{"formula": "NiPS3", "sg": "C2/m", "xc": "r2SCANh", "spin magnetic moment of Ni [μB]": 1.52, "measured": "ordered moment = 1.05 μB (monoclinic layered honeycomb, for Ni, quoted from earlier experiment)"}
{"formula": "Ni2Mo3O8", "sg": "P63mc, hexagonal", "xc": "PBE+U", "spin magnetic moment of Ni [μB]": 1.71, "measured": "ordered moment = 1.47 μB (hexagonal, polar honeycomb M2Mo3O8 type, single crystal, for Ni, 2 K, single-crystal neutron diffraction)"}
{"formula": "C16 Zr2Ni", "xc": "B3LYP", "spin magnetic moment of Ni [μB]": 0.00}
{"formula": "nickelphosphide (trinickel phosphide)", "xc": "PBE+D3", "spin magnetic moment of Ni [μB]": 0.00}
{"formula": "nickelous oxide (NiO)", "sg": "Fm-3m, cubic", "xc": "r2SCAN+D3", "remark": "D3 may have made this false", "spin magnetic moment of Ni [μB]": 1.57, "measured": "ordered moment = 2 μB (rock salt, for Ni)"}
{"formula": "PrNi5", "sg": "P6/mmm", "xc": "LDA", "remark": "4f moments left out", "spin magnetic moment of Ni [μB]": 0.09}
{"formula": "nickelous carbonate (NiCO3)", "sg": "R-3c, rhombohedral", "xc": "optB86b-vdW", "spin magnetic moment of Ni [μB]": 1.53, "measured": "ordered moment = 1.9 μB (for Ni, at 4.5 K, by neutron diffraction, on a powder)"}
{"formula": "Ba2NiWO6", "sg": "Fm-3m", "xc": "r2SCANh", "spin magnetic moment of Ni [μB]": 1.73, "measured": "ordered moment = 2.3 μB (perovskite, for Ni, neutron diffraction)"}
{"formula": "wolframite nickel tungsten oxide", "xc": "r2SCAN+D4", "spin magnetic moment of Ni [μB]": 1.63, "measured": "ordered moment = 2.25 μB (single crystal, for Ni, single-crystal neutron diffraction)"}
{"formula": "nickel (Ni)", "xc": "r2SCAN", "spin magnetic moment of Ni [μB]": 0.82, "measured": "ordered moment = 0.6 μB (for Ni, reduced to saturation at 0 K)"}
{"formula": "rhombohedral nickel sulphide", "xc": "HSE06+D3", "remark": "D3 may have made this false", "spin magnetic moment of Ni [μB]": 1.16, "measured": "NiS (B8, P63/mmc): ordered moment = 1.5 μB (for Ni, 0 K)"}
{"formula": "nickel tantalate (NiTa2O6)", "sg": "P42/mnm, tetragonal", "xc": "PBE0", "spin magnetic moment of Ni [μB]": 1.73, "measured": "ordered moment = 1.6 μB (for Ni, 1.5 K, neutron powder diffraction)"}
{"formula": "Heusler Ni2VGa", "xc": "rev-vdW-DF2", "spin magnetic moment of Ni [μB]": 0.00, "spin magnetic moment of V [μB]": 0.00}